perovskite GdScO3 by DFT (r2SCAN) => volume 12.5 Å³ per atom; vs measured: volume = 12.47 Å³/atom (diffraction)
CsCl-type ScAl by B3LYP => volume 19.3 Å³ per atom
NbSe3 [#11] by vdW-DF-cx => volume 21.2 Å³ per atom; vs measured: volume = 21.30 Å³/atom (diffraction)
wurtzite GaN, single point on the r2SCAN geometry by AFQMC (remark: in a supercell of 12 atoms, carried to the infinite crystal by the RPA) => volume 11.4 Å³ per atom; vs measured: volume = 11.52 Å³/atom (diffraction)
pyrochlore Yb2Ti2O7 by HSEsol => volume 11.1 Å³ per atom; vs measured: volume = 11.68 Å³/atom (diffraction)
Eu3In2P4 [Pnnm] by vdW-DF3-opt2 => volume 24.3 Å³ per atom; vs measured: volume = 25.59 Å³/atom (90 K, diffraction)
Ce3Pd3Bi4 [I-43d] by r²SCAN+D3 => volume 25.2 Å³ per atom
BaHgS2 [#26] by SCAN => volume 28.3 Å³ per atom; vs measured: volume = 27.86 Å³/atom (296 K, diffraction)